Computed values

Within DFT-r2SCAN, Cs4F9NaO3SnW [P21/m] is found to have a density of 5.13 g/cm³ and a cohesive energy of 4.52 eV/atom.

As2Hf2PdRu [I-42d] was studied in DFT-r2SCAN, where its net magnetic moment equals 0.00 μB/atom.

A helium interstitial in AlN8Zr6 [Fm-3m] was studied in DFT-r2SCAN (remark: in a cell of 15 atoms), where its binding energy of one added He atom equals -0.66 eV and its volume that one added He atom takes up equals 1.3 Å³.

the GaGe7NbTi3(111) surface [Pmm2] was studied in DFT-r2SCAN, where its surface energy equals 1.27 J/m2.

Within DFT-r2SCAN, GaMn2Pt5 [Pbam] is found to have a largest atomic moment of 4.09 μB, a magnetisation of 0.00 T, a size of the spin polarisation at Fermi level of 0.00 % and a lead of parallel spins over the best other order of -5 meV per magnetic atom.

Within DFT-r2SCAN, PtTa4Zn2 [P6222] is found to have a net magnetic moment of 0.00 μB/atom.

Cs3VMo2(SO4)6 [P-3] was studied in PBE0, where its formation energy equals -1.76 eV/atom.

the Re8Tc6Ti9W9(110) surface [Fm-3m] was studied in DFT-PBEsol, where its surface energy equals 3.24 J/m2.

Within DFT-r2SCAN, Hf3SnO8 [C2/c] is found to have a static dielectric constant of 18.6. Experimentally, Hf3SnO8 (alloy, Pbcn) has a static permittivity of 13 (dielectric measurement).

Within r2SCAN+rVV10, Al6Ga2Li2Na2Ru7 [P4/nmm] (NSP calculation) is found to have a volume of 16.7 Å³/atom.

C2NTaTi2 [P63/mmc] was studied in DFT-r2SCAN, where its formation energy equals -1.24 eV/atom.

The (101) surface of Rh4GaGeAs2 [Pm] was studied in r2SCAN+rVV10, where its surface energy equals 1.77 J/m2.

Ni3SiZn2 [P4/mmm] was studied in DFT-r2SCAN, where its bulk modulus equals 176 GPa.

Ba2MgUO6 [Fm-3m] was studied in DFT-r2SCAN, where its formation energy equals -3.31 eV/atom. In experiments on it, the formation enthalpy is -3245.9 kJ/mol (298.15 K).

BeGe47RuTi47 [Pm] was studied in DFT-r2SCAN, where its net magnetic moment equals 0.00 μB/atom.

CeO6PtSr2 [P21/c] was studied in r2SCAN+U, where its formation energy equals -2.68 eV/atom.

the CoOsP7Si(101) surface [Pc] (NSP calculation) was studied in DFT-r2SCAN (remark: may be polar), where its surface energy equals 1.32 J/m2.

the Cu2Ni(101) surface [Immm] was studied in the study of adsorption in HSE06 (starting from r2SCAN's structures), where its adsorption energy of H by HSE06 equals -0.48 eV.

Within DFT-r2SCAN, MgMoO4 [Cmcm] is found to have a bulk modulus of 65 GPa.

Within DFT-r2SCAN, AlSiCN [P3m1] is found to have a shear modulus of 161 GPa and a Young's modulus of 388 GPa.

YCuSe2 [Pnma] was studied in DFT-r2SCAN, where its net magnetic moment equals 0.00 μB/atom.

CuGe8Rh7 [Cm] was studied in DFT-r2SCAN, where its net magnetic moment equals 0.00 μB/atom.

Within DFT-r2SCAN, BeN2Ti [Pnma] is found to have a net magnetic moment of 0.00 μB/atom.

Within DFT-HSE06, CsI3Li2 [Cmcm] is found to have a calculated least direct gap of 5.10 eV and a calculated band gap with spin-orbit coupling of 4.76 eV.

Ag8In6Mg25PbTe40 [P-4] was studied in r2SCAN+rVV10, where its bulk modulus equals 40 GPa.

Within DFT-r2SCAN, Ba3Ga2N6Sr3 [P-6] is found to have a volume of 21.2 Å³/atom.

Be4N4Zr [Cmcm] was studied in DFT-r2SCAN, where its net magnetic moment equals 0.00 μB/atom.

Within DFT-r2SCAN, the GaGeIrNiSr(001) surface [P4/nmm] (remark: on the Sr side of (001), C next to Sr, H to Ir and Sr) is found to have a barrier to splitting gaseous CH4 in r2SCAN of 0.78 eV, a barrier to splitting adsorbed CH4 in r2SCAN of 0.87 eV and a transition-state energy for splitting CH4 in r2SCAN of 0.78 eV.

Al18Hf3MgZn2 [Pmm2] was studied in DFT-r2SCAN, where its formation energy equals -0.20 eV/atom.

Within r2SCAN+rVV10, Ag5Cs10MnTa4Te20 [Fddd] is found to have a formation energy of -0.76 eV/atom.

LaPRh2 [Cmcm] was studied in DFT-r2SCAN, where its formation energy equals -1.16 eV/atom.

Within DFT-r2SCAN, Lu8O11 [P-1] is found to have a bulk modulus of 148 GPa.